| Formula | Symmetry | System | experiment | Theory | Remark | Result |
|---|---|---|---|---|---|---|
| NdFe3B4 | Pm | - | - | MACE-MPA-0 (machine-learned potential) | - | Hill shear modulus 85.21 GPa; Hill-averaged Young's modulus 212.8 GPa; Hill-averaged Poisson ratio 0.249; longitudinal wave speed cL in a polycrystal 6.086 km/s; vt (polycrystal) 3.519 km/s; θD from the mean sound velocity 527.6 K |
| MgSe₂Te₂Zn₃ | P3m1 | (0001) plane strained biaxially by +2.4%, remaining dimensions unchanged | - | AM05 | - | harmonic mean of the directional hole effective masses 0.327 m0; ΔE vs. the undeformed cell 10.49 meV atom⁻¹; half-trace of the in-plane stress tensor (compression negative) 2.440 GPa |
| BaO₆PbSn₂ | P4/mmm | - | - | r2SCAN+rVV10 | - | calculated E_gap 2.03 eV |
| Sc₄Se₃Te₃ | C2 | - | - | GGA-PBEsol | - | volume per atom 25.1 A^3/atom |
| CdMgS₄Zn₂ | P3m1 | ε_[112̄0] = +1.5%, uniaxial | - | GGA-PBE | - | volume per atom 22.4 A^3/atom |
| NbZrTi2Si4 | Pmmm | - | - | WC | - | E_f -0.54 eV atom⁻¹ |
| NiAs-type vanadium monosulfide | P6₃/mmc | - | density = 4.89 g/cm³ (hexagonal, theoretical density), a = 3.37 Å (NiAs type) | GGA-PBEsol | - | D_calc 5.393 g/cc; ⟨dNN⟩ 2.354 Å; a 3.119 Å; c lattice constant 6.066 Å; average distance from the S site to its 6 nearest neighbors 2.354 Å |
| Cu₆NiPt | P4/mmm | - | - | EAM (force field) | without LO-TO splitting | highest phonon wavenumber at q = 0 (without LO–TO splitting) 287 cm^-1 |
| zinc-blende aluminum nitride | - | - | AlN (F-43m): highest zone-centre phonon = 646 cm⁻¹ (film, infrared spectroscopic ellipsometry) | LDA | without LO-TO splitting | highest phonon wavenumber at q = 0 (without LO–TO splitting) 668 cm^-1 |
| Mg₂O₆SiTi | R3 | ε_[112̄0] = -1.2%, uniaxial | - | PET-OMat-S (machine-learned potential) | - | ΔE vs. the undeformed cell 1.254 meV atom⁻¹; longitudinal stress in uniaxial tension (+) or compression (−) -3.475 GPa |
| Sb₄Si₃ | P6₃/m | - | - | PET-OMat-S (machine-learned potential) | - | E_f 0.39 eV atom⁻¹ |
| KLaO₄Ti | P4/nmm | +1% (001) biaxial strain | - | GGA-PBEsol | - | ΔE vs. the undeformed cell 1.337 meV atom⁻¹; half-trace of the in-plane stress tensor (compression negative) 1.665 GPa |
| Ge₃N₈Si₃ | Pm | P = 4 GPa | - | MACE-MPA-0 (machine-learned potential) | - | volume per atom 11.4 A^3/atom |
| BiCr₂LaO₆ | R3 | P = 5 GPa | - | LDA+U | doubtful | harmonic mean of the directional hole effective masses 2.132 m0 |
| B2 MgTl | - | +1.5% (001) biaxial strain | - | AM05 | doubtful | ΔE vs. the undeformed cell 1.489 meV atom⁻¹ |
| La₃O₆Y | P3m1 | -0.5% (0001) biaxial strain | - | PET-MAD-S 1.6 (machine-learned potential) | - | volume per atom 15.5 A^3/atom |